DFT results

Task: estimate the r²SCAN result for Sr2ZrTiO6 (space group Fm-3m) (-2% uniaxial strain along [001]).
Answer: mean atomic volume 12.9 A^3/atom

Task: estimate the GGA-PBE result for SnGeSi4N8 (space group Pm).
Answer: mean atomic volume 11.9 A^3/atom

Q: What does GGA-PBEsol give for lutetium tantalate (LuTaO4) (space group P2_1)?
A: The mean atomic volume is 11.5 A^3/atom.
As measured, LuTaO4 (P2/c) has a volume of 11.92 Å³/atom (diffraction).

Task: estimate the r²SCAN result for F6GaLiPd (space group P-31c) (+1% (0001) biaxial strain).
Answer: mean atomic volume 11.4 A^3/atom

Task: estimate the PBEsol+D3(BJ) result for MgZnO2 (space group P-6m2) (+1.6% uniaxial strain along [0001]).
Answer: mean atomic volume 11.1 A^3/atom

Task: estimate the GGA-PBE result for InN4Sc2Y (space group R3m).
Answer: mean atomic volume 12.7 A^3/atom

Q: What does GGA-PBE give for InGa3O6 (space group R3) (+2.4% uniaxial strain along [0001])?
A: The mean atomic volume is 10.9 A^3/atom.

Q: What does GGA-PBE give for Ba2ZrFeO6 (space group Fm-3m) (remark: doubtful)?
A: The mean atomic volume is 13.8 A^3/atom.